Calculated properties

PdNiGeSi(100) surface (Pmn2$_1$), 3.5 Å thick film by rSCAN -> workfunction 4.80 eV
cubic ReO3 (Pm-3m), W substituting for Re, 1 in 8 by vdW-DF-C09 (remark: doubtful: it includes the strain energy of another functional's geometry) -> ΔE$_{sub}$ -2.09 eV
Ta2WMo2 (Cm), (010) surface, 6.8 Å film by EAM (force field) -> E$_{surf}$ 2.20 J/m2
Ru$_3$Ni(110) surface (Pmmm), 6.5 Å thick film by PBE (remark: doubtful: it includes the strain energy of another functional's geometry) -> E$_{surf}$ 2.14 J/m2
ZrMoS$_4$ (P-6m2), tungsten replacing molybdenum (W$_{\mathrm{Mo}}$), site fraction 1/4 by rev-vdW-DF2 -> ΔE$_{sub}$ 0.19 eV
Sc2In2AlN5 (Imm2), neutral Sc-on-In antisite (site 2 of 2), 30-atom cell, from the pure elements by PBE (remark: doubtful: it includes the strain energy of another functional's geometry) -> formation enthalpy -5.06 eV
HfTiSe$_4$ (P-3m1), neutral titanium monovacancy (V$_{\mathrm{Ti}}$), 24-atom simulation cell, with respect to the elemental phases by PET-OMat-S (machine-learned potential) (remark: doubtful: it includes the strain energy of another functional's geometry) -> formation enthalpy 5.60 eV
L10 PdAu (P4/mmm), Li substituting for Pd, 1 in 16 by PET-MAD-S 1.6 (machine-learned potential) -> ΔE$_{sub}$ -1.46 eV
L12 ScIn$_3$(111) surface, 12.9 Å thick film by PBE -> calculated energy gap 0.00 eV
3R-MoSe$_2$ (R3m) by rVV10 (remark: doubtful: it includes the strain energy of another functional's geometry) -> heat of formation -0.55 eV per atom [experiment: MoSe2 (P63/mmc): formation enthalpy = -234.4 kJ/mol (298 K, fluorine combustion calorimetry)]
rutile MgF2 (P42/mnm) by HSE06@PBE -> calculated energy gap 9.11 eV [experiment: band gap = 12.4 eV (reflectance)]
CoSbS (P2$_1$3), neutral native sulfur interstitial (S$_{\mathrm{i}}$), 24-atom simulation cell, with respect to the elemental phases by PBEsol (remark: doubtful: it includes the strain energy of another functional's geometry) -> formation enthalpy 2.53 eV
Co$_5$Ni$_3$Ge$_5$Si$_3$ (Pm) by PBE -> volume per atom 12.9 A^3/atom
Mo2SSe3 (Cm), sheet, 2 layers by HSE06@PBE (remark: doubtful) -> electron affinity (EA) 3.38 eV
Th$_2$Al, (101) thin film, thickness ~9 Å, In replacing the outermost Al atoms by PBEsol -> workfunction 3.43 eV
TiWAl$_6$ (P4/mmm) by r2SCAN -> electronic density of states near the Fermi level (within about 0.4 eV) 0.284 states/eV per atom
Ni3Sn-type MoRh$_3$(0001) surface, 8.7 Å thick film by PBE -> electronic density of states near the Fermi level (within about 0.2 eV) 1.300 states/eV per atom
Mg4ZnO5 (R-3m) by r2SCAN -> a 2.979 Å, c-axis length 36.46 Å
WMoS4, neutral Mo vacancy in a sheet, 36-atom cell by PBE -> electron affinity (EA) 5.44 eV
rocksalt HfN(001) surface, 11.3 Å thick film by PBE (remark: doubtful: it includes the strain energy of another functional's geometry) -> E$_{surf}$ 1.38 J/m2
Ta$_2$W$_2$Mo(010) surface (Fmm2), 6.8 Å thick film by PBEsol -> average distance from each atom to its closest neighbor 2.711 Å, film thickness t from the outermost nuclear positions 4.619 Å, closest atom–atom distance 2.675 Å
Zn$_2$SeTe (P3m1), cadmium replacing zinc (Cd$_{\mathrm{Zn}}$) (next to 3 Se and 1 Te), site fraction 1/18 by PBEsol+D3 (remark: doubtful: it includes the strain energy of another functional's geometry) -> ΔE$_{sub}$ 0.00 eV
Cd$_2$STe (Pmn2$_1$) by Stillinger-Weber (force field) -> G$_{Hill}$ 27.40 GPa, Hill Young's modulus E$_H$ 69.49 GPa, ν$_H$ 0.268, longitudinal wave velocity of the polycrystalline aggregate 3.971 km/s, S-wave velocity of the polycrystalline material 2.234 km/s, Debye temperature from elastic wave velocities 240.7 K
Ga$_5$AlN$_6$ (P3m1), arsenic replacing nitrogen (As$_{\mathrm{N}}$) (site 6 of 6), site fraction 1/18 by PBE0@PBE -> calculated max. energy gap near E$_F$ 2.901 eV, calculated energy of the lowest unoccupied state relative to the highest occupied state 2.901 eV